Formula  Space group  System  Theory  Remark  Result  experiment
monoclinic RuBC  P2₁/m  -  MACE-MPA-0 (machine-learned potential)  -  average volume per atom 9 Å³ per atom  -
monoclinic PtGe₇SeTe₇  Cm  -  PET-OMat-S (machine-learned potential)  -  bulk modulus B0 27 GPa  -
rhombohedral CaLaPTe  R3m  -  SG4  doubtful  static dielectric constant 19  -
tetragonal Bi₈O₈Te₃S  P4/mmm  shear strain of +3% between the [110] and [001] directions  HSE06  -  calculated minimum vertical band gap 1.325 eV  -
cubic carbon monoxide (CO)  Fm3̄m  -  RPA@r2SCAN  doubtful: it includes the strain energy of another functional's geometry  heat of formation 2.4 eV atom⁻¹  -
hexagonal NaNbS₂  P6̄m2  (0001) in-plane biaxial strain of -2%  PET-OMat-S (machine-learned potential)  -  average volume per atom 18 Å³ per atom  unstrained NaNbS2 (P63/mmc): volume 17.81 Å³/atom (diffraction)
tetragonal Hf₈NiCo₃  P4/mmm  +2.25% (001) biaxial strain, out-of-plane dimension fixed  PBEsol+DMFT  -  max. long-lived d moment (PM state) 0.694 μB; largest unscreened (instantaneous) d-shell local moment 1.544 μB; QP mass enhancement 1.691  -
rhombohedral Mg₂Hf₇O₁₆  R3̄  -  HSE06  -  calculated bandgap 5.2 eV  -
W4CoAl3  Cm  -  r2SCAN  -  mean first-shell distance at the W site 2.823 Å  -
tetragonal Pd₂AuTl  P4/mmm  -  WC  doubtful: it includes the strain energy of another functional's geometry  relative energy E_rel (reference: Fm3̄m ordering) 34.03 meV atom⁻¹  -
tetragonal Pb₅S₂SeTe₂  I4mm  +3% (110) biaxial strain, out-of-plane dimension fixed  AK13  -  calculated bandgap 1.6 eV  -
tetragonal TiGeO₄  P4̄m2  -  PET-OMat-S (machine-learned potential)  -  average volume per atom 10 Å³ per atom  -
tetragonal V₃Mo₅  P4/mmm  -  MGGAC  -  electronic DOS in a window of about ±0.2 eV centered on the Fermi energy 0.558 states/eV per atom  -
orthorhombic Ba₂IrCuCd₄  Amm2  -  PBEsol  -  heat of formation -0.2 eV atom⁻¹  -
Cs2CdPbO4  P-1  -  r2SCAN  -  electron effective mass m* 0.37 m0  -
tetragonal Ni₃AlS₄  I4̄2m  -  MACE-MPA-0 (machine-learned potential)  -  lowest zone-center optical phonon frequency (negative if imaginary) 56.91 cm^-1  -
orthorhombic RuRhCo₆  Pmm2  -  BEEF-vdW  -  net magnetic moment μ 1.2 μB per atom  -
Al2P2SnO8  P-3  -  rev-vdW-DF2  -  average volume per atom 17 Å³ per atom  -
monoclinic Pd₄Co₃Sn₂  C2/m  -  TASK  -  net magnetic moment μ 0.7 μB per atom  -
cubic Mo₃Rh  Pm3̄n  (110) in-plane biaxial strain of +1.5%  r2SCAN  -  calculated bandgap 0.0 eV  -
Nb4Ir3Rh  Pmmm  -  rev-vdW-DF2  -  electronic DOS in a window of about ±0.2 eV centered on the Fermi energy 0.819 states/eV per atom  -
monoclinic BaCuBiS₃  P2₁/m  +1.5% [010] uniaxial strain  r2SCAN  -  unit-cell parameter a 8.648 Å; cell length b 4.117 Å; lattice parameter c 8.860 Å; density ρ 5.499 g/cc; mean nearest-neighbour (NN) spacing 2.647 Å; shortest center-to-vertex distance in the S coordination polyhedron 2.355 Å  -
C7H3ClN2O2  P-1  -  rVV10  doubtful  electron effective mass m* 7.49 m0  -
trigonal BaMoPO₆  P312  -  N12  -  net magnetic moment μ 0.1 μB per atom  -